Computed values

LiGa in Fd-3m
functional: PBEsol+D3(BJ)
remark: without LO-TO splitting
highest zone-center phonon frequency: 392 cm⁻¹

zinc-blende GaAs in F-43m, -3% uniaxial strain along [111]
functional: revPBE
remark: without LO-TO splitting
highest zone-center phonon frequency: 264 cm⁻¹
observed: unstrained GaAs (F-43m): highest zone-centre phonon = 269.1 cm⁻¹ (polycrystal, 295 K, micro-Raman)

InGaAlSb3 in Cm, no. 8
functional: PET-MAD-S 1.6 (machine-learned potential)
remark: without LO-TO splitting
highest zone-center phonon frequency: 307 cm⁻¹

Li6CoSb2 in P-62m, no. 189
functional: PET-OMat-S (machine-learned potential)
remark: without LO-TO splitting
highest zone-center phonon frequency: 378 cm⁻¹